Simulation summary

PET-OMat-S (machine-learned potential) predicts that CaAgGa2Si in Imm2, no. 44 has an average volume per atom of 19.9 Å³ per atom.
r2SCAN predicts that VPtSi in Pnma (remark: not the ground state) has an average volume per atom of 14.1 Å³ per atom.
PBEsol predicts that strontium indium oxide in P21/m, no. 11 has an average volume per atom of 14.6 Å³ per atom. Measurements on SrIn2O4 (Pnma) find a volume of 13.10 Å³/atom (diffraction).
PBEsol predicts that YCd in R-3m, no. 166 has an average volume per atom of 25.1 Å³ per atom. When YCd (Pm-3m) is measured, the volume is 25.72 Å³/atom (diffraction).
PET-OMAD-S (machine-learned potential) predicts that red copper oxide in Pn-3m, no. 224 (+2.25% uniaxial deformation along [111]) has an average volume per atom of 12.5 Å³ per atom. Experimentally, unstrained Cu2O (Pn-3m) has a volume of 12.96 Å³/atom (diffraction).
HSE06 predicts that SrAgSi3 in I4mm (+2.4% biaxial strain in the (110) plane) has an average volume per atom of 20.3 Å³ per atom.
LDA predicts that ScZrRhCu in F-43m, no. 216 (under 12 GPa) has an average volume per atom of 15.2 Å³ per atom.
PET-OMat-S (machine-learned potential) gives Fe8Co2AlSn in I4/mmm, no. 139 an average volume per atom of 12.2 Å³ per atom.
PET-MAD-S 1.6 (machine-learned potential) predicts that ordered PtI0.5Br1.5 in P1, no. 1 ((001) biaxial strain, ε = -1%) has an average volume per atom of 30.1 Å³ per atom.
r2SCAN predicts that ordered PbGe0.75Sn0.25 in Cm, no. 8 has an average volume per atom of 31.0 Å³ per atom.
SOGGA predicts that MnCoNi10 in C2/m, no. 12 has an average volume per atom of 10.4 Å³ per atom.
HSE06 predicts that ordered Mg0.5Cd0.5Te in P-4m2, no. 115 has an average volume per atom of 34.5 Å³ per atom.